CdZnS2 in Pmc21, (110) surface, 10.2 Å film by HISS → theoretical bandgap 3.28 eV
FeSnPb2O6 in R3, rhombohedral by r2SCAN+rVV10 → crystallographic density Dx 7.438 g/cm^3, mean distance to the closest neighbouring atom 2.014 Å, a-axis lattice constant 5.277 Å, average distance from Fe to its 6 nearest neighbors 1.942 Å, average distance from Sn to its 6 nearest neighbors 2.058 Å
Sb10Se3 in R-3m, Br substituting for Se (6-fold site), 1 in 12 by rVV10 → near-Fermi-level density of states (DOS, window half-width ≈ 0.4 eV) 0.228 states/eV per atom
Y4ZrN5 in I4/m, tetragonal, neutral Zr-on-Y antisite (ZrY), 30-atom cell, chemical potentials of the pure elements by PBEsol → E_f -0.04 eV
Cr2Si2O7 in C2/m, monoclinic, Sn incorporated on the Cr sublattice (SnCr), 1/6 substitution by GAM (remark: not the ground state) → total spin magnetic moment of the cell 14 μ_B, largest single-site spin moment (m_max) 2.991 μ_B
ordered Sr0.5Ca0.5O (110) surface in P4/mmm, tetragonal, 22.3 Å thick film by PBEsol → surface energy per unit area 0.56 J m-2
LaYAg2O2 in Imma, orthorhombic by PBEsol → formation energy from the elements -2.05 eV atom⁻¹
Rb2PdPtO4 in Pm, monoclinic by HSE06 → near-Fermi-level density of states (DOS, window half-width ≈ 0.4 eV) 0.446 states/eV per atom
monazite-type CaSeO4, N incorporated on the O sublattice (NO) (site 4 of 4), 1/16 substitution by HSE06 → theoretical largest Eg near the Fermi energy 2.886 eV, theoretical occupied-unoccupied gap 2.886 eV, total spin magnetic moment of the cell 1 μ_B, largest single-site spin moment (m_max) 0.630 μ_B
InGaSTe in P-6m2, I substituting for Te, 1 in 8 by r2SCAN+D3(BJ)-ATM (remark: doubtful) → substitution energy E_sub 0.30 eV
In2SeS in P63mc, Sn substituting for In (site 1 of 4), 1 in 24 by r2SCAN+D3(BJ) (remark: doubtful: the moment doesn't fit the electron count, so bands are partly filled on this k-mesh) → theoretical largest Eg near the Fermi energy 0.715 eV, theoretical occupied-unoccupied gap 0.000 eV
Mg2Pd5Au5 in C2/m, monoclinic, neutral Mg-on-Pd antisite (MgPd) (next to 6 Au, 2 Mg and 4 Pd), 36 atoms/cell by HSE06 → near-Fermi-level density of states (DOS, window half-width ≈ 0.4 eV) 0.249 states/eV per atom
BaMnRhP2 in I-4m2, Fe substituting for Mn, 1 in 5 by HSE06 → substitution energy E_sub -0.67 eV
Ba3Ge4 (010) surface in Immm, orthorhombic, 12.4 Å thick film by r2SCAN → workfunction 3.29 eV
B-type Sc2O3 in C2/m, V substituting for Sc (site 3 of 3), 1 in 12 by vdW-DF-cx → total spin magnetic moment of the cell 2 μ_B, largest single-site spin moment (m_max) 1.709 μ_B
NiTa2O6 in P42/mnm, tetragonal by rMS-RPBEl → largest single-site spin moment (m_max) 1.653 μ_B [observed: ordered moment = 1.6 μB (for Ni, 1.5 K, neutron powder diffraction)]
Y3Cu2 (100) surface in Cmmm, orthorhombic, 6.6 Å thick film by r2SCAN → mean distance to the closest neighbouring atom 2.718 Å, slab thickness between the outermost nuclei 4.442 Å, minimum interatomic distance 2.499 Å
Ga4BAs3Sb2 (11-20) surface in R3m, rhombohedral, 4.0 Å thick film by HSE06 → theoretical bandgap 1.96 eV
bilayer manganite Sr2LaMn2O7, neutral O monovacancy (VO) (site 1 of 3), 48 atoms/cell by r2SCAN+rVV10 → near-Fermi-level density of states (DOS, window half-width ≈ 0.4 eV) 0.103 states/eV per atom, DOS spin polarization near EF 99.59 %, total spin magnetic moment of the cell 30 μ_B, largest single-site spin moment (m_max) 3.343 μ_B
ordered GaSe0.75S0.25 in Cm, monoclinic, 2D slab, 2L by r2SCAN+D3(BJ) (remark: doubtful) → ionization potential 5.88 eV
CoNiCu in P4mm, neutral Co vacancy (next to 4 Co and 8 Cu), 54-atom cell by PBEsol → near-Fermi-level density of states (DOS, window half-width ≈ 0.4 eV) 1.158 states/eV per atom, DOS spin polarization near EF -58.98 %, total spin magnetic moment of the cell 37.91 μ_B, largest single-site spin moment (m_max) 1.729 μ_B
SrLaAu3 (001) surface in Cmcm, orthorhombic, 9.1 Å thick film by PET-MAD-S 1.6 (machine-learned potential) → surface energy per unit area 0.88 J m-2
Hf2Se3 (010) surface in P21/m, monoclinic, 11.0 Å thick film by HSE06 (remark: doubtful: it includes the strain energy of another functional's geometry) → surface energy per unit area 0.78 J m-2
Hf2Cu2SnSiAsP in I212121 by PBEsol → formation energy from the elements -0.53 eV atom⁻¹